Crystal	Space group	Case	Theory	Calculated band gap [eV]	observed
omeiite (OsAs2)	Pnnm	-	PBE	0.58	optical gap 0.9 eV (at 300 K, by optical reflection, on a polycrystal)
Pb3SnS4	P4/mmm	+0.8% biaxial strain in the (110) plane	PBE0	0.40	-